Computed values

At the PET-OMat-S (machine-learned potential) level, Rh6Cu3AlIn2 (C2/m) shows a bulk modulus of 171 GPa.
At the DFT-PBEsol level, wurtzite MnTe (P63mc) (-1% biaxial strain in the (10-10) plane) (remark: not the ground state) shows a net magnetic moment of 2.5 μB per atom.
According to DFT-r2SCAN, WNi2Si3 (No. 160) has a density of states within about 0.2 eV of the Fermi level of 0.410 states/eV per atom.
At the DFT-PBEsol level, CuFeS2 (No. 82) (+1.5% uniaxial strain along [001]) shows a net magnetic moment of 0.0 μB per atom.
According to DFT-PBEsol, rocksalt YAs (No. 225) has a density of 5.723 g/cm³, a mean distance to the nearest neighbour of 2.875 Å, a lattice constant a of 5.750 Å and a mean distance from the Y site to its 6 nearest neighbours of 2.875 Å. When it is measured, the density is 5.59 g/cm³ (298 K) and a = 5.786 Å (diffraction).
At the PET-OMat-S (machine-learned potential) level, Sn5Ge10Pb (No. 156) (-2% biaxial strain in the (0001) plane) shows an energy relative to the unstrained cell of 7.295 meV/atom and a mean in-plane stress, positive in tension of -2.032 GPa.
At the DFT-r2SCAN level, Mn2Co4AlGe (No. 123) (-1.5% uniaxial strain along [001]) shows a net magnetic moment of 1.1 μB per atom.
At the MACE-MPA-0 (machine-learned potential) level, Hf5Rh (No. 12) (remark: without LO-TO splitting) shows a highest zone-center phonon frequency of 133 cm⁻¹.
At the rVV10 level, C20H12F2N4O4 (No. 15) (+1.5% biaxial strain in the (100) plane) shows an energy relative to the unstrained cell of 0.260 meV/atom and a mean in-plane stress, positive in tension of 0.321 GPa.
According to PBEsol+U+D3(BJ), SrCu2O2 (No. 141) (+2% biaxial strain in the (100) plane, other dimensions held) has a calculated band gap of 1.9 eV. Experimentally, SrCu2O2 (I41/amd) has a band gap of 3.2 eV (p-type).
At the AK13 level, C30H12O4 (P-1) (at 2 GPa) shows a calculated smallest direct gap of 1.488 eV. Measurements on C30H12O4 (P-1) find an optical gap of 2.2 eV (film, UV-vis absorption onset).
At the DFT-HSE06 level, V2In (Cmcm) shows a calculated band gap of 0.0 eV.
At the r²SCAN-L level, BaVSe3 (Pm-3m) shows a net magnetic moment of 0.2 μB per atom.
According to MACE-MPA-0 (machine-learned potential), LuHfNO2 (No. 74) (remark: without LO-TO splitting) has a highest zone-center phonon frequency of 739 cm⁻¹.
At the mBJ level, PbBi2HfO6 (No. 146) shows a hole mass (harmonic mean over directions) of 1.020 m_e.
According to PET-MAD-S 1.6 (machine-learned potential), ScPt2Ag (No. 123) (remark: without LO-TO splitting) has a highest zone-center phonon frequency of 210 cm⁻¹.
According to HISS+SOC, Ba2Pt3CuSn4 (No. 115) (+4.5% uniaxial strain along [001]) has a calculated band gap of 0.0 eV.
According to DD-r²SCANH, ZnSiO3 (No. 72) (+1% uniaxial strain along [001]) has a calculated band gap of 7.7 eV.
According to DFT-r2SCAN, ordered Hg0.6Cd0.4Te (No. 166) has a formation energy of -0.2 eV per atom.
At the HISS level, Ta3ReS6Se2 (No. 44) (+3% biaxial strain in the (010) plane) shows a density of states within about 0.4 eV of the Fermi level of 0.292 states/eV per atom.
According to DFT-r2SCAN, AgCu2ZrSe4 (I-42m) has a volume of 24 Å³ per atom.
At the DFT-r2SCAN level, Ca4Se3 (No. 166) (+1% biaxial strain in the (11-20) plane) shows a volume of 30 Å³ per atom.
According to DFT-PBEsol, Rb3RhO4 (No. 139) (-3% uniaxial strain along [100], other dimensions held) has a net magnetic moment of 0.2 μB per atom.
At the r²SCAN+D3(BJ) level, ordered GeSTe0.5Se0.5 (No. 26) shows a formation energy of -0.2 eV per atom.
According to DFT (LDA), SnPbSi6C4Ge4 (Amm2) has a density of states within about 0.4 eV of the Fermi level of 0.245 states/eV per atom.
According to DFT-r2SCAN, Sc2Fe2CSn2 (No. 12) (spins ferromagnetic) has a formation energy of -0.4 eV per atom.
According to DFT-r2SCAN, ordered Sr1.5Ca1.5Si5 (No. 5) has a mean distance from the Si site to its first shell of neighbours of 3.038 Å.
At the DFT-r2SCAN level, NbW (Cmmm) shows a volume of 17 Å³ per atom.
According to SCAN0, CsHgGaF6 (No. 149) (+3% shear strain between [11-20] and [1-100]) has a calculated smallest direct gap of 6.220 eV.
At the SevenNet-0 (machine-learned potential) level, Co5AgCu (No. 107) (remark: without LO-TO splitting) shows a highest zone-center phonon frequency of 255 cm⁻¹.
At the LAK level, ordered Hg0.2Mg0.8S (No. 82) (+3% uniaxial strain along [110]) shows a calculated band gap of 3.1 eV.
According to DFT-PBEsol, La2MnAlO6 (No. 123) (remark: doubtful) has a bulk modulus of 201 GPa.